{"compound": "CsKCoF5", "space_group": "Cmcm", "method": "PBE+U", "mean atomic volume [Å³/atom]": 20}
{"compound": "TaNbAl₆", "space_group": "Cmmm, orthorhombic", "method": "WC", "mean atomic volume [Å³/atom]": 16}
{"compound": "CaZrBi₂", "space_group": "R3̄m, rhombohedral", "method": "MACE-MPA-0 (machine-learned potential)", "mean atomic volume [Å³/atom]": 30}
{"compound": "Pb2SnGe", "space_group": "P-4m2", "method": "LAK", "mean atomic volume [Å³/atom]": 38}
{"compound": "Ba2ZnBiSb", "space_group": "Ima2", "system": "+1.2% biaxial strain in the (100) plane", "method": "DFT (LDA)", "mean atomic volume [Å³/atom]": 35}
{"compound": "TaAs", "space_group": "F4̄3m, cubic", "method": "DFT-PBE", "mean atomic volume [Å³/atom]": 24}
{"compound": "Nb₂AsP", "space_group": "Pc, monoclinic", "system": "-1.5% uniaxial strain along [100]", "method": "DFT (r2SCAN)", "mean atomic volume [Å³/atom]": 17}
{"compound": "Be2Si", "space_group": "Fm-3m", "system": "-1% biaxial strain in the (001) plane", "method": "RPBE+D3", "mean atomic volume [Å³/atom]": 12}
{"compound": "B20 CoGe", "method": "DFT-PBE", "mean atomic volume [Å³/atom]": 12}
{"compound": "PdGe", "space_group": "Pmma", "method": "DFT-PBEsol", "mean atomic volume [Å³/atom]": 18, "experiment": "PdGe (Pnma): volume 15.75 Å³/atom (diffraction)"}
{"compound": "ZrTiSi2", "space_group": "Pmc21", "method": "DFT (r2SCAN)", "mean atomic volume [Å³/atom]": 16}
{"compound": "Pb₂CGe", "space_group": "P3m1, trigonal", "method": "DFT-PBEsol", "mean atomic volume [Å³/atom]": 25}
{"compound": "Ga₃P₂Sb", "space_group": "P3m1, trigonal", "method": "PET-OMAD-S+D3(BJ) (machine-learned potential)", "mean atomic volume [Å³/atom]": 22}
{"compound": "Li₂TaNbO₆", "space_group": "R3, rhombohedral", "system": "+2.4% biaxial strain in the (0001) plane", "method": "DFT (r2SCAN)", "mean atomic volume [Å³/atom]": 11}
{"compound": "InGaAsSb", "space_group": "Cm, monoclinic", "method": "vdW-DF-C09", "mean atomic volume [Å³/atom]": 29}
{"compound": "ZnTe", "space_group": "P63mc", "system": "-1% biaxial strain in the (0001) plane", "method": "DFT-PBEsol", "mean atomic volume [Å³/atom]": 28, "experiment": "unstrained ZnTe (F-43m): volume 28.22 Å³/atom (diffraction)"}
{"compound": "Hg₂BiCl", "space_group": "R3m, rhombohedral", "method": "MACE-MPA-0 (machine-learned potential)", "mean atomic volume [Å³/atom]": 37}
{"compound": "SiS₂", "space_group": "P2₁/c, monoclinic", "method": "PET-OMat-S+D3(BJ) (machine-learned potential)", "mean atomic volume [Å³/atom]": 22, "experiment": "SiS2 (I-42d): volume 21.34 Å³/atom (diffraction)"}
{"compound": "SrIn₂Al₂", "space_group": "Imm2, orthorhombic", "method": "DFT (LDA)", "mean atomic volume [Å³/atom]": 24}
{"compound": "Sr₄AuInN₂", "space_group": "Amm2, orthorhombic", "method": "DFT-PBE", "mean atomic volume [Å³/atom]": 25}
{"compound": "SnGe7", "space_group": "Amm2", "system": "-1% uniaxial strain along [100]", "method": "DFT-PBEsol", "mean atomic volume [Å³/atom]": 24}
{"compound": "TaTiMo₂", "space_group": "P2/m, monoclinic", "method": "PET-MAD-S 1.6 (machine-learned potential)", "mean atomic volume [Å³/atom]": 16}
{"compound": "AsSbSe₂Te", "space_group": "R3m, rhombohedral", "method": "PBE+D3(BJ)", "mean atomic volume [Å³/atom]": 26}
{"compound": "CdBe₄S₃Se₂", "space_group": "R3m, rhombohedral", "method": "r2SCAN+rVV10", "mean atomic volume [Å³/atom]": 17}